{"compound": "beta-silicon carbide (110) surface", "system": "9.2-Å-thick slab passivated with hydrogen", "method": "PBE", "electron affinity χ [eV]": 2.85}
{"compound": "Ga₂NAs", "space_group": "R3m, no. 160", "system": "C_{N} defect, 1 in every 7 substituted", "method": "PBEsol", "lattice constant a [Å]": 3.547, "unit-cell edge length c [Å]": 18.25, "⟨d_NN⟩ (dopant site, 4-fold coordination) [Å]": 2.045, "change in average atomic volume [%]": -0.592}
{"compound": "InGaPAs (010) surface", "space_group": "Pm, no. 6", "system": "t_film = 18.3 Å", "method": "HSE06@PBE", "ionization potential (IP) [eV]": 5.39}
{"compound": "IrCoSi₄", "space_group": "P4/mmm, no. 123", "method": "r²SCAN", "D(E) averaged from about 0.2 eV below to about 0.2 eV above E_F [states/eV per atom]": 0.283}
{"compound": "ordered PbTe₀.₂₅S₀.₇₅", "space_group": "Pm-3m, no. 221", "method": "r²SCAN", "maximum zone-centre phonon frequency ω_max of the modelled cell [1/cm]": 113.4}
{"compound": "STO", "space_group": "Pm, no. 6", "system": "Ga_{Ti} defect, 1 in every 6 substituted", "measured": "undoped SrTiO3 (cubic perovskite, Pm-3m): band gap = 3.2 eV", "method": "r²SCAN", "theoretical widest band gap in the vicinity of the Fermi level [eV]": 2.667, "theoretical electronic gap between occupied and empty levels [eV]": 0.000}
{"compound": "ordered NbAs₀.₅P₀.₅ (100) surface", "space_group": "Imm2, no. 44", "system": "t_film = 6.8 Å", "method": "WC", "theoretical band-gap energy [eV]": 0.00}
{"compound": "Sb2Se2Te", "space_group": "R3m", "system": "sheet, 2 layers", "method": "PET-OMAD-S+D3(BJ) (machine-learned potential)", "cleavage energy [J/m2]": 0.74}
{"compound": "In₂GaP₃ (11-20) surface", "space_group": "P3m1, no. 156", "system": "t_film = 8.1 Å", "method": "MACE-MPA-0+D3(BJ) (machine-learned potential)", "surface energy [J/m2]": 0.77}
{"compound": "In₃Al₂As₂Sb₃ (100) surface", "space_group": "Imm2, no. 44", "system": "t_film = 8.9 Å", "method": "PBE", "average nearest-neighbor distance [Å]": 2.657, "geometric slab thickness excluding atomic radii [Å]": 7.973, "separation of the closest pair of atoms [Å]": 2.453}
{"compound": "CoCu (001) surface", "space_group": "Pmmn, no. 59", "system": "t_film = 10.0 Å", "method": "PBEsol", "D(E) averaged from about 0.2 eV below to about 0.2 eV above E_F [states/eV per atom]": 0.961, "spin polarization around the Fermi energy [%]": -63.89, "maximum spin magnetic moment on a single atom [μ_B]": 1.619}
{"compound": "AuAgIn", "space_group": "F-43m, no. 216", "method": "PBEsol", "remark": "doubtful", "D(E) averaged from about 0.4 eV below to about 0.4 eV above E_F [states/eV per atom]": 0.363}
{"compound": "cadmium chloride", "space_group": "R-3m, no. 166", "measured": "formation enthalpy = -391.5 kJ/mol (C19, 298.15 K)", "method": "r2SCAN+D3(BJ)", "ΔH_f [eV per atom]": -1.38}
{"compound": "wurtzite-derived zinc silicon nitride (100) surface", "system": "t_film = 5.2 Å", "method": "HSE06@PBE", "ionization potential (IP) [eV]": 6.44}
{"compound": "CoNi₂Si₆", "space_group": "Immm, no. 71", "system": "Cu_{Si} defect (next to 2 Co and 2 Ni), 1 in every 24 substituted", "method": "PBE", "remark": "doubtful: it includes the strain energy of another functional's geometry", "substitutional energy [eV]": 0.71}
{"compound": "ordered WS₁.₇₅Se₀.₂₅", "space_group": "Cm, no. 8", "system": "P_{S} defect (site 4 of 7), 1 in every 14 substituted", "method": "PBE+D3(BJ)", "lattice constant a [Å]": 24.72, "cell parameter along the b axis [Å]": 3.180, "unit-cell edge length c [Å]": 5.505, "⟨d_NN⟩ (dopant site, 3-fold coordination) [Å]": 2.421, "change in average atomic volume [%]": -0.794}
{"compound": "In₂GaP₂As (010) surface", "space_group": "Imm2, no. 44", "system": "t_film = 6.1 Å", "method": "r²SCAN", "theoretical direct band gap [eV]": 1.185}
{"compound": "Mg₂PCl (11-20) surface", "space_group": "P-6m2, no. 187", "system": "t_film = 6.7 Å", "method": "HSE06@PBE", "theoretical direct band gap [eV]": 2.554}
{"compound": "titanium disulfide", "space_group": "P-3m1, no. 164", "measured": "volume = 18.96 Å³/atom (diffraction)", "method": "LDA", "atomic volume [Å^3/atom]": 17.3}
{"compound": "NbVC", "space_group": "P3m1", "method": "PBE", "remark": "without LO-TO splitting", "maximum zone-center phonon frequency (no LO-TO splitting) [1/cm]": 635}
{"compound": "FeAlF₅ (100) surface", "space_group": "Immm, no. 71", "system": "t_film = 5.4 Å", "method": "PBE", "remark": "doubtful: it includes the strain energy of another functional's geometry", "surface energy [J/m2]": 0.78}
{"compound": "LaAlH₆ (11-20) surface", "space_group": "R-3m, no. 166", "system": "t_film = 9.7 Å", "method": "PBE", "ionization potential (IP) [eV]": 5.28}
{"compound": "silver cobalt oxide", "space_group": "R-3m, no. 166", "system": "neutral Va_{Ag} defect, 28-atom supercell", "method": "PBEsol", "theoretical widest band gap in the vicinity of the Fermi level [eV]": 0.256, "theoretical electronic gap between occupied and empty levels [eV]": 0.000}
{"compound": "Pb₄SnSe₅ (100) surface", "space_group": "I4/mmm, no. 139", "system": "t_film = 6.4 Å", "method": "LDA", "vacuum work function [eV]": 4.33}